[HSE06] rhombohedral diarsenic tritelluride: calculated minimum direct energy gap = 0.56 eV; vs experiment: As2Te3 (monoclinic, C2/m): band gap 1.0 eV (0 K)
[r²SCAN+rVV10] cesium hexafluorotitanate(IV) (Cs2TiF6) (Fm-3m): V/N = 19.6 A^3/atom; vs experiment: Cs2TiF6 (P-3m1): volume 18.59 Å³/atom (295 K, diffraction)
[r2SCAN] Ga2NbZn (I4/mmm): crystallographic density D_x = 7.94 g/cm3, E_coh per atom = 3.64 eV per atom, DOS at the Fermi level = 0.35 per eV per atom
[PBEsol] Zr2NbP3 (P63/mmc): V/N = 17.3 A^3/atom
[r2SCAN] InNZr2 MAX phase: magnetic moment per atom = 0.00 μB per atom
[HSE06] Cl5Rb (I4/mmm): calculated minimum direct energy gap = 3.87 eV
[PBEsol, Reuss's bound at 300 K] ThAl3 (P63/mmc): B_R (300 K, PBEsol) = 87 GPa
[HSE06+D3] CuScSe2 (P3m1): V/N = 20.1 A^3/atom